Calculated properties

According to revTPSS, monoclinic LiBO₂ has a volume of 9.2 Å^3/atom. In the lab, LiBO2 (P21/c) shows a volume of 9.26 Å³/atom (diffraction). According to PBEsol, BaSnO₂S (P4/mmm) has a density of 5.957 g/cm3, a ⟨d_NN⟩ of 2.368 Å, a unit cell dimension a of 4.238 Å, a cell length c of 4.968 Å and an average Sn-site bond length (4 nearest neighbors) of 2.119 Å. At the MACE-MPA-0 (machine-learned potential) level, La₂AuCuSe₄ (Pma2) (-1.2% equibiaxial strain in (001)) shows an energy difference ΔE with respect to the unstrained lattice of 1.625 meV per atom and a mean biaxial stress (tension positive) of -0.868 GPa. According to PBEsol, Sc2InGaSe6 (R3) has a density of 5.265 g/cm3, a ⟨d_NN⟩ of 2.618 Å, a unit cell dimension a of 6.724 Å, a cell length c of 18.09 Å and an average Se-site bond length (4 nearest neighbors) of 2.686 Å. At the MACE-MPA-0 (machine-learned potential) level, CoAg2Cu (P2/m) shows an isotropic shear modulus μ (Hill approximation) of 42.40 GPa, a Young's modulus E in the Hill approximation of 113.3 GPa, a Poisson's ratio (Hill) of 0.337, a longitudinal wave velocity of the polycrystalline aggregate of 4.286 km/s, an aggregate shear-wave velocity V_S of 2.127 km/s and a θ_D from elastic constants of 288.3 K. According to PBEsol, Au₂P₃ (C2/m) (+1.6% [010] uniaxial strain, lateral dimensions fixed) has an energy difference ΔE with respect to the unstrained lattice of 2.510 meV per atom and a uniaxial normal stress (compression negative) of 2.733 GPa. At the optB88-vdW level, BaLaFe₂O₆ (Fm3̄m) (opposite spins on successive (111) layers) shows a magnetization M of 0.00 μB/atom. At the RPBE level, PtNi₂Si₆ (I4/mmm) (at 4.5 GPa) shows a calculated energy band gap of 0.00 eV.